Hg4SeTe3 [I-42m] / PET-MAD-S 1.6 (machine-learned potential) / elastic constant C44: 19.55 GPa / Poisson's ratio (Hill average): 0.365 / longitudinal speed of sound in a polycrystal: 2.692 km/s / transverse speed of sound in a polycrystal: 1.240 km/s / elastic Debye temperature: 128.3 K
BaIrAgIn₂ [I4mm, tetragonal], uniaxially strained by -0.5% along [110] / DFT-PBEsol / density of states within about 0.2 eV of the Fermi level: 0.577 states/eV per atom / energy relative to the unstrained cell: 0.109 meV/atom / uniaxial stress, positive in tension: -0.197 GPa
NbMoCN [P3m1, trigonal], +1.2% equibiaxial strain in (0001) / DFT-PBE / strain normal to the (0001) plane: -0.563 %
Sc₂BiAlO₆ [R3, rhombohedral] / DFT-PBEsol / lattice constant a: 5.338 Å / lattice constant c: 14.32 Å / density: 5.947 g/cm³ / mean distance to the nearest neighbour: 2.002 Å / shortest distance from Al to its first shell of neighbours: 1.935 Å / longest distance from Al to its first shell of neighbours: 1.978 Å
RbNaGeF₆ [P3m1, trigonal] / SevenNet-l3i5 (machine-learned potential) / energy of formation: -2.74 eV/atom
SnO2, sheet / SCAN / ionization energy: 8.73 eV
ZrW3Si4 [Pmm2], +1% uniaxial strain along [010] / DFT-PBEsol / volume: 15.3 Å³/atom
Ga2PAs [Pmn21], +1% biaxial strain in the (001) plane / DFT-PBEsol / calculated band gap: 0.95 eV; vs experimental value: unstrained Ga2PAs (alloy, F-43m): band gap = 2.0 eV (300 K)
B27 FeB, -1.5% equibiaxial strain in (001) / PET-OMat-S (machine-learned potential) / volume: 7.8 Å³/atom; vs experimental value: unstrained FeB (Pnma): volume = 8.23 Å³/atom (300 K, diffraction)
NaBiO₂ [R-3m, rhombohedral] / DFT-PBE (remark: without LO-TO splitting) / top optical phonon: 456 cm-1
Pb₂SnTiO₆ [Fm-3m, cubic] / DFT-PBE (remark: doubtful: it includes the strain energy of another functional's geometry) / energy relative to the P4mm structure: 24.82 meV/atom
WMoTe₄ [P-6m2, hexagonal], under 3 GPa pressure / rev-vdW-DF2 / lattice constant a: 3.501 Å / lattice constant c: 13.61 Å / density: 9.083 g/cm³ / mean distance to the nearest neighbour: 2.726 Å / shortest distance from W to its first shell of neighbours: 2.729 Å / longest distance from W to its first shell of neighbours: 2.729 Å
ZrSnHf₂Si₂O₁₂ [C2, monoclinic], uniaxially strained by -1% along [010] / DFT-PBE / calculated smallest direct gap: 4.137 eV
TiSi₂O₆ [C222, orthorhombic], in the GeSi₂O₆ lattice / hybrid DFT (HSE06) / calculated band gap: 6.31 eV
SnO, 2D slab, ε_biax = +2% in plane / DFT-PBEsol / ionization energy: 5.38 eV
B2 NiAl [Pm-3m, cubic] / DFT-PBEsol (remark: doubtful: it includes the strain energy of another functional's geometry) / energy of formation: -0.68 eV/atom; vs experimental value: formation enthalpy = -120 kJ/mol (give or take 0.041, by oxide melt solution calorimetry)
Mo₂S₂SeTe [P3m1, trigonal], +3% equibiaxial strain in (0001) / PBE+D3(BJ) (remark: doubtful: the gap is so narrow that the bands may be crossed or inverted) / calculated smallest direct gap: 0.945 eV
Al₄PAs₃ [Amm2, orthorhombic], +2.25% equibiaxial strain in (001) / hybrid DFT (HSE06) / calculated band gap: 1.91 eV
Sn₂PbSi [R3m, rhombohedral], in the Sn₂GeSi lattice / LAK / density of states within about 0.2 eV of the Fermi level: 0.054 states/eV per atom
Y2CoSn8 [P4/mmm] / r2SCAN+rVV10 / lowest optical phonon at the zone centre (negative if imaginary): 35.70 cm⁻¹
YScGa₄N₆ [Cm, monoclinic], -2.4% equibiaxial strain in (001) / MACE-MPA-0 (machine-learned potential) / volume: 12.6 Å³/atom
ZrSi₅C₆ [P3m1, trigonal] / PET-OMat-S (machine-learned potential) (remark: without LO-TO splitting) / top optical phonon: 876 cm-1
TaMo₆ [Fmmm, orthorhombic] / DFT-PBE / lattice constant a: 3.181 Å / lattice constant b: 4.513 Å / lattice constant c: 31.43 Å / density: 11.14 g/cm³ / mean distance to the nearest neighbour: 2.730 Å / shortest distance from Mo to its first shell of neighbours: 2.723 Å
Fe2P-type Pt₂Ge [P-62m, hexagonal], uniaxially strained by +0.75% along [1-100] / PET-OMAD-S (machine-learned potential) / energy relative to the unstrained cell: 0.276 meV/atom / uniaxial stress, positive in tension: 0.693 GPa